(201) CuF32Hg7Rb16 surface (Pmmm, no. 47) by r2SCAN => E_surf 0.26 J m⁻²
Mo3Nb4Ti (Pmmm, no. 47) by r2SCAN => magnetization M 0.00 Bohr magnetons per atom
Li3Pu2Rh4 (P-3m1, no. 164) by r2SCAN => G-modulus 28 GPa, elastic modulus 77 GPa
SrSnO3 (P63/mmc), (10-10) surface by HSE06, as a correction to r²SCAN => HSE06 electron affinity 3.52 eV, ionisation energy calculated with HSE06 6.42 eV [expt.: SrSnO3 (Pnma): ionisation energy 7.923 eV (film, 11 nm, in situ UPS)]
HfIn2O5 (Cmcm, no. 63) by r2SCAN => K0 166 GPa
Sc7Si2Te2 (Imm2), (010) surface by r2SCAN => r2SCAN energy change on adsorption of CH4 without dissociation -0.17 eV
Ca6Zn23 (Fm-3m) by r²SCAN+rVV10 => formation enthalpy -0.25 eV per atom
(021) Ca3Cu2Zn3 surface (Cmcm, no. 63) by r2SCAN => E_surf 0.81 J m⁻²
Al12Fe7 (P-1, no. 2) by r2SCAN => mean formation energy of a set of vacancies 1.19 eV
ZnHfCl6 (P-31c) by HSE06 => calculated minimum direct band gap 5.14 eV
La3Ta2P2N4 (I4/mmm), (001) surface by the study of adsorption in HSE06+D4 (starting from r²SCAN's structures) => hydrogen adsorption energy E_ads at the HSE06-D4 level 0.72 eV, chlorine adsorption energy E_ads at the HSE06-D4 level -0.55 eV, HSE06+D4 adsorption energy difference (H minus Cl) 1.28 eV
Al2GeO5 (Pnnm) by HSE06 (on a learned potential's structures, which DFT didn't relax again where its forces were small, with any size correction from that potential's own relaxations, and in HSE06's lattice) => HSE06-calculated migration energy Em of H_i along the easiest route 1.255 eV
AsAuI (P-1, no. 2) by r²SCAN+rVV10 => calculated E_gap 0.77 eV
Sb2SnTe3 (P3m1, no. 156) by HSE06 => calculated minimum direct band gap 0.08 eV, bandgap calculated with spin–orbit coupling (SOC) 0.08 eV
Sr-celsian (strontium aluminosilicate) (C2/c, no. 15) by r2SCAN => volume 13.5 A^3/atom
cation-ordered wurtzite N4WZn3 by the study of doping limits (r²SCAN, against HSE06's band edges) => n-type doping limit below the conduction band minimum 0.49 eV, p-type Fermi-level pinning energy above the valence-band maximum 0.93 eV, larger of the n-type and p-type doping limits 0.93 eV
O15Sr3Ta5 (P4/mbm, no. 127) by HSE06 => calculated E_gap 0.00 eV
SrPtGe3 (I4mm) by r2SCAN => mass per unit volume 8.07 g cm⁻³, signed distance to the hull of all other phases (positive above) -25 meV atom⁻¹, E_coh 4.48 eV per atom, N(EF) 0.30 per eV per atom
Ga2NTa3 (P4_132, no. 213), temperature: 1600 by PET-MAD => spread in axial thermal expansivity (largest minus smallest) from 300 to 1600 K, by molecular dynamics with a foundation-model potential 0.0 10⁻⁶/K
HfSSe2 (P2_1/m, no. 11) by DD-r²SCANH with spin-orbit coupling => bandgap difference (lowest direct − fundamental, DD-r2SCANH) 0.18 eV
MgNbO4 (P-1) by HSE06 => calculated minimum direct band gap 4.64 eV
LiO8S2Y (I-4, no. 82) by r2SCAN => mass per unit volume 3.75 g cm⁻³, signed distance to the hull of all other phases (positive above) 74 meV atom⁻¹, E_coh 5.03 eV per atom
CaTa2O6 (Pmma) by HSE06 => volume 14.7 A^3/atom [expt.: CaTa2O6 (Pnma): volume 12.41 Å³/atom (diffraction)]
rock-salt lutetium bismuthide by r2SCAN => K0 61 GPa
(001) PrTe4Tl surface (P4/nbm, no. 125) by r2SCAN (remark: may be polar) => E_surf 0.33 J m⁻²
C40 NbSi2 (P6222) by a learned potential, quasi-harmonic to first order, on a structure that the potential relaxed and DFT didn't => axial thermal expansivity (1/c)(dc/dT) at 300 K from an ML potential 6.9 10⁻⁶/K [expt.: linear thermal expansion coefficient 8.4 10⁻⁶/K (hexagonal)]
AsHo3S2 (Immm, no. 71) by r²SCAN+rVV10 (remark: 98% if the elements aren't told apart) => fractional area of the dominant set of symmetry-equivalent faces on the Wulff polyhedron 66 %
MgCN2 (magnesium cyanamide) (R-3m, no. 166) by an optimally tuned hybrid (PBE-based) => offset of the lowest direct gap above the band gap, calculated with the optimally tuned hybrid 0.74 eV, tuned short-range Fock exchange fraction α 36.4 %, position variance ⟨r²⟩ − ⟨r⟩² of the tuning Wannier function 3.23 Å²
MgRu2O6 (P42/mnm), (210) surface by r2SCAN => E_surf 1.31 J m⁻²
(100) CdMgTe2 surface (P-4m2, no. 115), against: CdTe by HSE06, as a correction to r²SCAN+rVV10 => ionisation energy calculated with HSE06 6.08 eV, HSE06 electron affinity 3.75 eV
As4Te4 (P21/c), (10-2) surface by r²SCAN+rVV10 => E_surf 0.22 J m⁻²
wolframite-type ScNbO4 (P2/c), Sn on Sc's site by r²SCAN, against HSE06's band edges => donor ionisation energy (EC − ED) 0.80 eV, acceptor ionization energy ΔEA from the valence band edge 4.33 eV, distance of the deepest charge transition level from the closer band edge 0.80 eV